r²SCAN+rVV10 run on BiRh3S6 in #166 finished: calculated density = 6.20 g/cc, formation energy ΔEcp relative to the most competing phases = 204 meV per atom, cohesion energy = 4.24 eV atom⁻¹, N(EF) = 0.34 per eV per atom
revTPSS run on Mg3Co2 in #213 finished: ΔEf = 0.13 eV atom⁻¹
r2SCAN run on SiO in #140 finished: volume = 17.5 Å^3/atom
r²SCAN+U run on CuMn2O3 in #2 finished: modulus of rigidity = 37 GPa, elastic modulus (E) = 102 GPa
r2SCAN run on CaAlO2 in #1 finished: ΔEf = -2.96 eV atom⁻¹
r2SCAN run on FeNi4GeTe2 in R3m finished: maximum magnetic moment on an individual atom = 3.22 μB, μ0M = 0.00 T, magnitude of the spin polarisation P at the Fermi energy = 0.00 %, energy of the lowest non-ferromagnetic order relative to the ferromagnetic state = -107 meV per magnetic atom
r2SCAN run on Cs3AuIn6 in #221 finished: net magnetization = 0.00 μ_B/atom
r²SCAN+rVV10 run on Hf2MoO7 in #11 finished: calculated smallest valence-to-conduction band separation at the same k-point = 3.04 eV
r2SCAN run on LaGa3O3 in #51 finished: volume = 17.8 Å^3/atom
r2SCAN run on WSi3 in P21/m finished: ΔEf = -0.12 eV atom⁻¹
r2SCAN run on Sr2Mo2O7 in R3m finished: ΔEf = -2.55 eV atom⁻¹
r2SCAN run on (101) anatase-type ZrO2 surface finished: surface energy γ = 0.97 J/m² [expt.: ZrO2 (monoclinic, P21/c): mean surface energy 1.9 J/m² (surface enthalpy, derived from experimental data)]
r2SCAN run on ZnO in #194 finished: modulus of rigidity = 41 GPa, elastic modulus (E) = 115 GPa [expt.: ZnO (P63mc): Young's modulus 124 GPa (298 K); ZnO (zincite, P63mc): shear modulus 46.3 GPa (single crystal, 298 K, constant electric field)]
r2SCAN run on Mg2SiO4 in #36 finished: volume = 8.7 Å^3/atom [expt.: Mg2SiO4 (Pnma): volume 10.34 Å³/atom (296 K, diffraction)]
PBEsol+DMFT at 600 K with a fixed double counting run on CrCoAl2 in #123, double counting: fixed, bands: pbesol, kelvin: 600 finished: magnetic-ion contribution to the states at the poorer edge of the DMFT gap (0 if there is no gap or a wide band sets it) = 0.00 %
r²SCAN+rVV10 run on NiBSb2 in #115 finished: volume = 18.1 Å^3/atom